Simulation summary

When Ba2CuAgGe6 (Amm2) is calculated with PBEsol, the average DOS within approximately ±0.4 eV of the Fermi level is 0.260 states/eV per atom, the G_H is 39.46 GPa, the Young's modulus (Voigt–Reuss–Hill average) is 99.06 GPa, the highest Γ-point phonon frequency of the simulation cell is 208.6 cm^-1, the mixing enthalpy with respect to I4mm BaCuGe3 and I4mm BaAgGe3 is -2.830 meV/atom and the Poisson's ratio (Hill) is 0.255. We ran LAK on cubic intermetallic CoMn (Pm-3m, no. 221) (remark: doubtful) and found that its enthalpy of formation is -0.08 eV atom⁻¹. We ran LDA on LaYO2H2 (P-4m2) and found that its enthalpy of formation is -2.51 eV atom⁻¹. We ran SevenNet-0 (machine-learned potential) on MgLaZnIn2 (I4mm) and found that its G_H is 13.84 GPa, its Young's modulus (Voigt–Reuss–Hill average) is 38.05 GPa, its stiffness matrix element C11 is 64.61 GPa, its stiffness matrix element C12 is 38.94 GPa, its stiffness matrix element C13 is 44.80 GPa and its stiffness matrix element C33 is 72.64 GPa. We ran r2SCAN on Na2AcYTeS3 (Pm) and found that its enthalpy of formation is -1.99 eV atom⁻¹. When tetragonal Al4PAs2Sb (I-42m, no. 121) (+3% uniaxial strain along [100]) is calculated with PBEsol (remark: without LO-TO splitting), the maximum zone-center phonon frequency (no LO-TO splitting) is 401 cm^-1. We ran CHGNet 0.3.0 (machine-learned potential) on beta-MgAgSb (P4/nmm, no. 129) (+2.25% biaxial strain in the (100) plane, other dimensions held) and found that its total energy per atom referenced to zero strain is 5.749 meV/atom and its mean in-plane stress σ_∥ (positive = tensile) is 1.720 GPa. When tetragonal Sr2HfSe4 (strontium hafnium selenide) (I4/mmm, no. 139) is calculated with r2SCAN (remark: without LO-TO splitting), the maximum zone-center phonon frequency (no LO-TO splitting) is 251 cm^-1. We ran r2SCAN on Ta2O5 (Cmmm) (+1.6% biaxial strain in the (010) plane) and found that its cell volume per atom is 14.1 Å3/atom. As measured, unstrained Ta2O5 (Pmmm) has a volume of 12.73 Å³/atom (diffraction). We ran SCAN on cubic intermetallic TiCuAl6 (Fm-3m, no. 225) and found that its average DOS within approximately ±0.2 eV of the Fermi level is 0.340 states/eV per atom. We ran PBEsol on hexagonal Zr4C2SbS (P-6m2, no. 187) and found that its softest optical mode frequency at q = 0 (negative if unstable) is 91.41 cm^-1, its phonon resistivity ρ_ph perpendicular to c at room temperature is 17.79 μΩ cm, its electron-phonon interaction constant lambda is 0.332 and its electron MFP at room temperature is 9.672 nm. When Ca2TlInBr5Cl (P1) is calculated with r2SCAN, the density ρ is 4.046 g/cc, the average nearest-neighbor distance ⟨d_NN⟩ is 2.908 Å, the cell parameter a is 7.765 Å, the unit-cell edge length b is 7.802 Å, the lattice parameter c is 7.803 Å and the ⟨d⟩ from the Ca site to its 6 NNs is 2.859 Å. When LiRuBr4 (I-4) is calculated with AM05 (remark: doubtful: a missing or small moment may come from starting with too little spin, or none), the net spin moment is 0.17 μ_B/atom. When SbInF6 (R-3) is calculated with r2SCAN0+SOC, the calculated bandgap is 5.52 eV. We ran PBEsol on cubic intermetallic BaCa3Pd (Pm-3m, no. 221) (remark: doubtful) and found that its average DOS within approximately ±0.2 eV of the Fermi level is 0.868 states/eV per atom. We ran MS-PBEl on Ce3GaN (Pm-3m) and found that its calculated bandgap is 0.00 eV.